Crystal, Symmetry, Theory, Atomic volume [A^3/atom], experiment
trigonal FrHf2N3, P-3m1, r2SCAN+rVV10, 15.6, -
tetragonal Ge2Rh2Sm, I4/mmm, r2SCAN meta-GGA, 17.8, -
orthorhombic La2S3, Pnma, r2SCAN+rVV10, 24.9, volume 25.78 Å³/atom (diffraction)
trigonal I2Mn2Te, P-3m1, r2SCAN+rVV10, 29.8, -
trigonal BaCe2Rh6, P-3m1, GGA-PBE, 18.9, -
SrEuO2, R-3m, r2SCAN meta-GGA, 16.7, -
rhombohedral Co3Ni6S8, R-3m, GGA-PBE, 14.5, -
antifluorite Be2C, -, r2SCAN+rVV10, 6.7, volume 6.77 Å³/atom (diffraction)
Cs2SrTa2O7, I4/mmm, r2SCAN meta-GGA, 16.2, -
rhombohedral Cl6Na3Y, R3, r2SCAN+rVV10, 25.4, "Cl6Na3Y (P21/c): volume 25.23 Å³/atom (293 K, diffraction)"
cubic CaH11La3, Pm-3m, r2SCAN meta-GGA, 11.5, -
monoclinic NdO5SiTm, P2_1/c, r2SCAN meta-GGA, 12.9, -